Computed values

crystal  symmetry  case  functional  remark  result  experiment
MgScV2N  P4/mmm  -  r²SCAN+SOC  -  N(E) within ~0.2 eV of E$_F$ 0.781 states/eV per atom  -
TiCu2  Fd-3m  -  LDA  doubtful: differences from other cells or methods may come from unequal k-meshes, smearings or other settings  maximum atom-resolved spin moment 0.798 μB  -
MoO$_3$  P-42$_1$m  -  PBEsol  -  heat of formation -1.98 eV atom⁻¹  MoO3 (Pnma): formation enthalpy -745.3 kJ/mol (298 K, Kubaschewski thermochemical tables)
Al$_2$O$_3$  R3m  under biaxial strain of +1.5% in the (0001) plane  PET-MAD-S 1.6 (machine-learned potential)  -  atomic volume 9.3 Å³ per atom  unstrained Al2O3 (R-3c): volume 8.47 Å³/atom (diffraction)